With r2SCAN+D3(BJ), we obtain for rhombohedral HfS2 (hafnium disulphide) (R-3m) (at 1.5 GPa) (remark: without LO-TO splitting) a highest phonon wavenumber at q = 0 (without LO–TO splitting) of 348 cm-1. Experimentally, HfS2 (P-3m1) at ambient pressure has a highest zone-centre phonon of 336 cm⁻¹ (single crystal, Raman scattering).
With PET-MAD-S 1.6+D3(BJ) (machine-learned potential), we obtain for tetragonal Al2As7Ga2In3 (I-4m2) (remark: without LO-TO splitting) a highest phonon wavenumber at q = 0 (without LO–TO splitting) of 380 cm-1.
With MACE-MPA-0 (machine-learned potential), we obtain for cubic Cs3HO4S (P-43m) (remark: without LO-TO splitting) a highest phonon wavenumber at q = 0 (without LO–TO splitting) of 997 cm-1.
With PBEsol, we obtain for TiMoCu2 (Imm2) (remark: without LO-TO splitting) a highest phonon wavenumber at q = 0 (without LO–TO splitting) of 243 cm-1.